{"formula": "RbAgO (rubidium silver oxide)", "sg": "P4/nmm", "case": "keeping the RbKO lattice", "xc": "MACE-MPA-0 (machine-learned potential)", "remark": "without LO-TO splitting", "highest zone-center phonon frequency [cm-1]": 513}
{"formula": "ScCuTe2", "sg": "P3m1", "case": "-1% uniaxial strain along [11-20]", "xc": "GGA-PBE", "remark": "without LO-TO splitting", "highest zone-center phonon frequency [cm-1]": 220}
{"formula": "AlBN2", "sg": "P-4m2", "xc": "GGA-PBEsol", "remark": "without LO-TO splitting", "highest zone-center phonon frequency [cm-1]": 939}
{"formula": "Pb2TiZrO6 (lead titanium zirconium oxide)", "sg": "P4/mcc", "xc": "SevenNet-l3i5 (machine-learned potential)", "remark": "without LO-TO splitting", "highest zone-center phonon frequency [cm-1]": 781}
{"formula": "tungsten disulfide", "case": "2D slab, uniaxial ΔL/L_0 = +1% along the in-plane direction orthogonal to a shortest lattice vector", "xc": "GGA-PBE", "remark": "without LO-TO splitting", "highest zone-center phonon frequency [cm-1]": 426}
{"formula": "KCdSb", "sg": "P4/nmm", "case": "+2% biaxial strain in the (001) plane", "xc": "GGA-PBEsol", "remark": "without LO-TO splitting", "highest zone-center phonon frequency [cm-1]": 140}
{"formula": "ordered MoTe1.5S0.5", "case": "2D slab, +1.2% in-plane biaxial strain", "xc": "Stillinger-Weber (force field)", "remark": "without LO-TO splitting", "highest zone-center phonon frequency [cm-1]": 456}
{"formula": "B2 rubidium iodide", "xc": "r2SCAN meta-GGA", "remark": "without LO-TO splitting", "highest zone-center phonon frequency [cm-1]": 64, "expt.": "RbI (Fm-3m): highest zone-centre phonon = 76 cm⁻¹ (film, far-infrared transmission)"}
{"formula": "ordered InP0.625As0.375", "sg": "Pm", "xc": "SevenNet-0+D3(BJ) (machine-learned potential)", "remark": "without LO-TO splitting", "highest zone-center phonon frequency [cm-1]": 330}
{"formula": "chromium(II) fluoride", "sg": "P2_1/c", "case": "+1.2% (100) biaxial strain", "xc": "CHGNet 0.3.0+D3(BJ) (machine-learned potential)", "remark": "without LO-TO splitting", "highest zone-center phonon frequency [cm-1]": 382}
{"formula": "P-gold(I) bromide", "case": "[100] axis strained by -4.5%, remaining dimensions unchanged", "xc": "PBE+D3(BJ)", "remark": "without LO-TO splitting", "highest zone-center phonon frequency [cm-1]": 242}
{"formula": "MgBe3S3Se", "sg": "R3m", "xc": "GGA-PBEsol", "remark": "without LO-TO splitting", "highest zone-center phonon frequency [cm-1]": 620}